Computed values

Formula	Space group	Method	V/N [Å^3/atom]	lab value
InAl3Bi4	Cm	r2SCAN	33.7	-
hexagonal PbTe	P6₃/mmc	HSE06	35.2	PbTe (Fm-3m): volume 33.61 Å³/atom (298 K, diffraction)